PBE+U gives Li2Co5Si4O14 (space group P-1) a volume of 11.4 Å³ per atom.

PW91 predicts that purple plague (AuAl2) (space group Fm-3m) has a volume of 18.6 Å³ per atom. As measured, AuAl2 (Fm-3m) has a volume of 18.00 Å³/atom (diffraction).

DFT-PBEsol predicts that TiTaVSi6 (space group P2) has a volume of 13.6 Å³ per atom.

DFT-PBEsol predicts that AuBiTe2 (space group P3m1) has a volume of 35.4 Å³ per atom.